compound  symmetry  case  functional  volume per atom [Å³ per atom]  expt.
ScTe  P4/nmm, no. 129  -  DFT (PBEsol)  24.2  ScTe (P63/mmc): volume = 24.71 Å³/atom (293 K, diffraction)
CdIrF6  R-3, no. 148  -  SevenNet-l3i5 (machine-learned potential)  16.1  -
MgZnIn  P-62m, no. 189  -  WC  19.9  -
Ba2SrNBi  P4/mmm, no. 123  -  DFT (PBEsol)  31.2  -
1T-NbTe2  P-3m1  -  optB86b-vdW  26.4  NbTe2 (C2/m): volume = 26.20 Å³/atom (diffraction)
NaGaO2  I-42d, no. 122  -  SevenNet-0 (machine-learned potential)  13.5  NaGaO2 (Pna21): volume = 13.12 Å³/atom (diffraction)
SrAlGa4  P6/mmm, no. 191  -  rMS-RPBEl  21.1  -
CoB  Cmcm  -  HSE06 hybrid DFT  7.5  CoB (Pnma): volume = 7.86 Å³/atom (diffraction)
GaAl2PAs2  P3m1, no. 156  external pressure of 2 GPa  r2SCAN meta-GGA  21.5  -
Ti2Pt2InBi  I-42d, no. 122  -  r2SCAN meta-GGA  20.5  -
Nb4C3  C2/m, no. 12  -  HSE06 hybrid DFT  12.3  -
ZrO2  P42/nmc  +2% uniaxial strain along [001]  r2SCAN meta-GGA  11.5  unstrained ZrO2 (P42/nmc): volume = 11.16 Å³/atom (diffraction)
Cu2SiS2Se  Imm2, no. 44  -  r2SCAN meta-GGA  18.5  -
CsRbAu2Te2Se4  C2  -  DFT (PBEsol)  31.1  -
Ga2Te3  I41md, no. 109  (001) plane strained biaxially by +0.75%  r2SCAN meta-GGA  36.2  -
ordered InP0.2Sb0.8  R3m, no. 160  (0001) plane strained biaxially by +1.5%  BLYP  38.0  -
Ti2VC2  R-3m  -  PET-OMat-S (machine-learned potential)  11.5  -
Ga4GeBi2Se  I-42m, no. 121  -  r2SCAN+rVV10+SOC  27.5  -
YSi2TaO8  I-4m2, no. 119  -  MACE-MPA-0 (machine-learned potential)  11.4  -
W3Ta  Pm-3n, no. 223  -  PET-OMAD-S (machine-learned potential)  16.4  -
LiBaInSb2  I-4m2, no. 119  -  DFT (PBEsol)  29.0  -
L12 Fe3Ge  -  uniaxial strain ∥ [111]: -2%  HSE06 hybrid DFT  12.7  unstrained Fe3Ge (P63/mmc): volume = 12.21 Å³/atom (diffraction)
V2Sn  I4/mmm  at 6 GPa  MACE-MPA-0 (machine-learned potential)  15.4  -
Mg2SbH  P4/nmm, no. 129  -  WC  18.0  -
Ag2ZrTeO6  R3, no. 146  -  r2SCAN meta-GGA  13.9  -
ordered Zn0.5Hg0.5S  Pmn21, no. 31  (001) plane strained biaxially by +0.75%  r2SCAN meta-GGA  23.5  -
MgB2GeO6  R-3  -  DFT (PBEsol)  8.7  -
TiVRu2N2  Imm2  -  HSE06 hybrid DFT  11.0  -
RbAu2PSe4  I222, no. 23  -  DFT (PBEsol)  27.9  -
NaLiSrSiO4  I-4, no. 82  -  optB88-vdW  12.1  -
SrPbBr3Cl  Pmm2, no. 25  -  AM05  32.1  -
MgHg4Se5  I-4m2  -  BLYP+D3(BJ)  28.1  -